DFT results

Co$_{2}$Ni$_{2}$CuPd in No. 156, superlattice period 2 + 2 by PET-OMat-S (machine-learned potential) -> V/N 11.9 A^3/atom
MoWRu$_{4}$Co$_{2}$ in No. 187, superlattice period 2 + 2 by MACE-MPA-0 (machine-learned potential) -> V/N 13.7 A^3/atom
Pb₂Sn₂SeSTe₂ in #123, superlattice period 1 + 1 by PET-MAD-S 1.6 (machine-learned potential) -> V/N 30.8 A^3/atom
Ta2CN in Pmm2 by MACE-MPA-0 (machine-learned potential) -> V/N 11.2 A^3/atom
Cs$_{2}$IBr in No. 51, superlattice period 2 + 2 by PET-OMat-S (machine-learned potential) -> V/N 46.8 A^3/atom
PbSiSnGe in No. 6, superlattice period 1 + 1 by PET-OMAD-S (machine-learned potential) -> V/N 29.0 A^3/atom
A15 Nb$_{3}$Ge in No. 223 by r2SCAN meta-GGA -> V/N 17.0 A^3/atom; vs lab value: volume 17.25 Å³/atom (diffraction)
CoMn in No. 187 by MEAM (force field) -> V/N 11.5 A^3/atom
TiGeSi in F222 by SevenNet-l3i5 (machine-learned potential) -> V/N 15.0 A^3/atom
PdAuCu$_{2}$Sn$_{4}$ in No. 25, superlattice period 2 + 2 by PET-MAD-S 1.6 (machine-learned potential) -> V/N 20.2 A^3/atom
ZrTiNbN3 in P3m1 by AM05 -> V/N 10.6 A^3/atom
ZrTiGe2 in Pmn21 by DFT (PBE) -> V/N 17.6 A^3/atom
hcp Ag in P63/mmc by PET-MAD-S 1.6 (machine-learned potential) -> V/N 17.5 A^3/atom; vs lab value: volume 17.81 Å³/atom (diffraction)
PdPtGeSi in No. 6, superlattice period 1 + 1 by DFT (PBEsol) -> V/N 15.4 A^3/atom
Si3GeSn2 in Cm by GFN1-xTB (tight binding) -> V/N 25.2 A^3/atom
HfZr$_{3}$C$_{4}$ in No. 65 by DFT (PBEsol) -> V/N 12.6 A^3/atom